C4H8N2O3 (P21): calculated and measured properties

### Formation energy
| source | value | notes |
|---|---|---|
| r2SCAN+rVV10 | -0.569 eV/atom | calculated |
| lab | -789 kJ/mol, or -0.481 eV/atom | formation enthalpy, combustion calorimetry |

### Band gap
| source | value | notes |
|---|---|---|
| optB88-vdW | 4.32 eV | calculated |
| HSE06 | 5.97 eV | calculated |
| LDA | 4.18 eV | calculated |
| r2SCAN+rVV10 | 4.71 eV | calculated |
| SCAN | 4.77 eV | calculated |
| DSH | 8.61 eV | calculated |
| vdW-DF3-opt1 | 4.27 eV | calculated |
| r2SCAN+D3(BJ) | 4.73 eV | calculated |
| rVV10 | 4.15 eV | calculated |
| HSE06+D3 | 6.00 eV | calculated |
| lab | 4.95 eV | optical gap, powder, 300 K, optical absorption onset |

### Volume
| source | value | notes |
|---|---|---|
| r2SCAN+rVV10 | 7.76 Å³/atom | calculated |
| MACE-MPA-0+D3(BJ) (machine-learned potential) | 8.347 Å³/atom | calculated |
| HSE06+D3 | 7.92 Å³/atom | calculated |
| rVV10 | 7.99 Å³/atom | calculated |
| r2SCAN+D3(BJ) | 7.831 Å³/atom | calculated |
| lab | 8.03 Å³/atom | 90 K, diffraction |